First-principles data

[PBEsol] rhombohedral InN4Sc2Y in R-3m, rhombohedral, +2% biaxial strain in the (10-10) plane: mean atomic volume = 12.7 A^3/atom
[PET-OMAD-S (machine-learned potential)] orthorhombic Hf7NbSi8 in Pmmm, orthorhombic (remark: without LO-TO splitting): highest-frequency Γ mode without LO–TO splitting = 348 cm^-1
[Tersoff (force field)] wurtzite gallium mononitride in P63mc, hexagonal (remark: without LO-TO splitting): highest-frequency Γ mode without LO–TO splitting = 788 cm^-1; vs experiment: highest zone-centre phonon 692 cm⁻¹ (300 K, inelastic x-ray scattering)
[PBE] HfC in Fm-3m, on the lattice of NbC: DOS near E_F (about ±0.2 eV) = 0.137 states/eV per atom, Voigt–Reuss–Hill shear modulus = 234.5 GPa, E_Hill = 578.8 GPa, elastic stiffness coefficient c12 = 151.1 GPa, elastic stiffness coefficient c44 = 191.2 GPa; vs experiment: unstrained HfC (B1 NaCl, Fm-3m): C12 114 GPa (298 K), C44 180 GPa (298 K); unstrained HfC (Fm-3m): shear modulus 193 GPa (300 K), Young's modulus 424.4 GPa (ceramic, 298 K, sample density 11.94 g/cm3)
[PBE+U] rhombohedral Fe8Mn3O16Zn in R3m, rhombohedral: lattice parameter a = 6.084 Å, lattice parameter c = 29.81 Å
[LDA] trigonal STeZn2 in P3m1, trigonal: bulk modulus K = 65 GPa
[r2SCAN] monoclinic Au2FeO4Sc in C2/m, monoclinic, -1% biaxial strain in the (001) plane: magnetization M = 0.00 μ_B/atom
[MACE-MPA-0 (machine-learned potential)] tetragonal MgPbS2 in P-4m2, tetragonal: mean atomic volume = 29.3 A^3/atom
[PBE] monoclinic Nb3Se8Ta in P2/m, monoclinic (remark: doubtful: it includes the strain energy of another functional's geometry): enthalpy of formation = -0.79 eV/atom
[LAK] hexagonal BaFe2S4 in P6322, hexagonal: magnetization M = 0.00 μ_B/atom
[PW91] rhombohedral MgP2Ru in R3m, rhombohedral, at 3 GPa: calculated band-gap energy = 0.00 eV
[PBE0@PBE] chalcopyrite MgSiN2 in I-42d: calculated band-gap energy = 5.41 eV; vs experiment: MgSiN2 (wurtzite-type superstructure, orthorhombic, Pna21): band gap 5.6 eV (powder, X-ray absorption and emission spectroscopy)
[r2SCAN] trigonal Mg2O3Zn in P-3m1, trigonal, +1.6% uniaxial strain along [0001], other dimensions held: hole eff. mass (directional harmonic avg.) = 1.103 m_e, energy relative to the unstrained structure = 2.606 meV/atom, uniaxial stress σ (positive in tension) = 5.501 GPa
[PBE] monoclinic Al3GaO12Zn6 in Cm, monoclinic: enthalpy of formation = -1.92 eV/atom
[PBE] Lu2CdSe4 in Fd-3m, +0.5% biaxial strain in the (110) plane: mean atomic volume = 28.6 A^3/atom
[LDA] CoNiSi4 in P4/mmm, -4.5% biaxial strain in the (001) plane (remark: without LO-TO splitting): highest-frequency Γ mode without LO–TO splitting = 458 cm^-1
[PET-OMat-S+D3(BJ) (machine-learned potential)] huanzalaite (magnesium wolframate), -0.8% biaxial strain in the (100) plane: mean atomic volume = 11.1 A^3/atom; vs experiment: unstrained MgWO4 (P2/c): volume 10.98 Å³/atom (diffraction)
[PBEsol] monoclinic magnesium metavanadate in C2/m, monoclinic, at 2 GPa: mass per unit volume = 3.831 g/cc, ⟨d_NN⟩ = 1.749 Å, distance from vanadium to the closest atom in its first coordination shell = 1.676 Å, maximum distance from V to its first-shell neighbors = 2.118 Å, relative volume variation = -18.67 %
[SevenNet-0 (machine-learned potential)] Nb3Mo2CN4 in Amm2, -0.75% biaxial strain in the (001) plane: mean atomic volume = 10.8 A^3/atom
[r2SCAN+D3(BJ)] CdSnO3 in R32 (remark: doubtful: it includes the strain energy of another functional's geometry): enthalpy of formation = -1.69 eV/atom
[GFN1-xTB (tight binding)] monoclinic Ge3Si2Sn5 in Cm, monoclinic: minimum optical phonon frequency ω_min at the Γ point (imaginary modes negative) = 33.48 cm^-1
[r2SCAN+rVV10] monoclinic HfMoSe2Te2 in P2/m, monoclinic: DOS near E_F (about ±0.2 eV) = 0.615 states/eV per atom
[MACE-MPA-0 (machine-learned potential)] rhombohedral Ge5Si9 in R3m, rhombohedral, +3% biaxial strain in the (10-10) plane: energy relative to the unstrained structure = 18.58 meV/atom, average in-plane normal stress (+ tensile, − compressive) = 4.469 GPa
[PBEsol] monoclinic C6Si5Sn in C2, monoclinic, +2.4% biaxial strain in the (100) plane: hole eff. mass (directional harmonic avg.) = 0.506 m_e, energy relative to the unstrained structure = 19.27 meV/atom, average in-plane normal stress (+ tensile, − compressive) = 11.20 GPa
[PBEsol] fluorite-type tin(IV) oxide (remark: without LO-TO splitting): highest-frequency Γ mode without LO–TO splitting = 517 cm^-1; vs experiment: SnO2 (rutile, P42/mnm): highest zone-centre phonon 779.2 cm⁻¹ (powder, Raman)
[PBE] monoclinic AgAuPd2 in C2/m, monoclinic: minimum optical phonon frequency ω_min at the Γ point (imaginary modes negative) = 78.06 cm^-1
[HSE06@PBE] orthorhombic GaInP2 in Pmn21, orthorhombic, -2.25% biaxial strain in the (001) plane, other dimensions held: calculated band-gap energy = 1.83 eV; vs experiment: GaInP2 (phase not stated): band gap 1.83 eV (p-type layer in tandem cell)
[PET-OMat-S (machine-learned potential)] rhombohedral CdO6Si2Zn in R3, rhombohedral, +4.5% biaxial strain in the (0001) plane: energy relative to the unstrained structure = 54.61 meV/atom, average in-plane normal stress (+ tensile, − compressive) = 17.02 GPa
[PBE] monoclinic O8SiSn3 in C2/m, monoclinic: hole eff. mass (directional harmonic avg.) = 1.635 m_e
[PBE] tetragonal NbRu3Ta2 in P4/mmm, tetragonal, -2% biaxial strain in the (001) plane: mean atomic volume = 15.8 A^3/atom
[MACE-MPA-0+D3(BJ) (machine-learned potential)] rhombohedral Bi2Se3 in R-3m: enthalpy of formation = -0.45 eV/atom; vs experiment: formation enthalpy -139.95 kJ/mol
[LDA (VWN)] MoSe4Ta, ultrathin sheet, +2% uniaxial strain in its plane, at right angles to a shortest lattice vector: DOS near E_F (about ±0.2 eV) = 0.572 states/eV per atom